Calculated properties

Compound, Symmetry, Method, Volume [Å³ per atom], experiment
monoclinic Cu2O2Pb, #15, r2SCAN+rVV10, 14.6, volume 15.08 Å³/atom (diffraction)
trigonal La3S2Te, #164, HSE, 27.8, -